B3LYP run on rock salt strontium oxide in No. 225 finished: computed VBM–CBM gap = 5.22 eV; vs measured: band gap 5.7 eV
GFN1-xTB (tight binding) run on B₂NAs in No. 115, (001) in-plane biaxial strain of -2% finished: computed VBM–CBM gap = 1.99 eV
TPSS run on lithium cyanamide (Li₂CN₂) in No. 139, strained +5.4% in shear between [100] and [001] finished: computed VBM–CBM gap = 4.26 eV
DFT (r2SCAN) run on MoTiN₂ in No. 160 finished: computed VBM–CBM gap = 0.00 eV
PBE+D3(BJ) run on rhombohedral Sb in R-3m, at 2 GPa finished: computed VBM–CBM gap = 0.00 eV; vs measured: Sb (amorphous) at ambient pressure: band gap 0.1 eV
hybrid DFT (HSE06) run on gallium arsenide (GaAs) finished: computed VBM–CBM gap = 1.42 eV; vs measured: band gap 1.43 eV (zincblende)
DFT (r2SCAN) run on TiTaN2 in P-6m2, on the lattice of HfTaN2 finished: computed VBM–CBM gap = 0.00 eV
GW (G0W0@PBE) run on rock salt lead telluride, (001) in-plane biaxial strain of +0.5% finished: computed VBM–CBM gap = 1.08 eV; vs measured: unstrained PbTe (rock salt, Fm-3m): band gap 0.19 eV (4 K, earlier experiment)
DFT (r2SCAN) run on hexagonal diamond silicon, under uniaxial strain of +1% in the [112̄0] direction finished: computed VBM–CBM gap = 0.46 eV; vs measured: unstrained Si (4-layer polytype, P63/mmc): band gap 1.2 eV (optical transmission)
GW (G0W0@PBE) run on GaBAs₂ in No. 115 finished: computed VBM–CBM gap = 0.89 eV
hybrid DFT (HSE06) run on Ba₂MgWSe₆ in No. 225 finished: computed VBM–CBM gap = 0.00 eV
r2SCAN+rVV10 run on clausthalite (lead selenide), under an applied pressure of 4 GPa finished: computed VBM–CBM gap = 0.35 eV; vs measured: PbSe (Fm-3m) at ambient pressure: band gap 0.26 eV (295 K, optical absorption edge)
DFT (PBEsol) run on tetragonal platinum(II) sulfide, under an applied pressure of 7.5 GPa finished: computed VBM–CBM gap = 0.55 eV; vs measured: PtS (tetragonal, B17, P42/mmc): band gap 0.64 eV (polycrystal, thermal gap, p-type)
DFT (PBEsol) run on MgZnTe₂ in No. 115 finished: computed VBM–CBM gap = 1.54 eV
GW (G0W0@PBE) run on CuAu-type InGaP₂, (001) in-plane biaxial strain of +1% finished: computed VBM–CBM gap = 1.56 eV; vs measured: InGaP2 (phase not stated): band gap 1.83 eV (p-type layer in tandem cell)
HSE06@PBE run on Ruddlesden-Popper Ba2ZrO4 in I4/mmm finished: computed VBM–CBM gap = 4.95 eV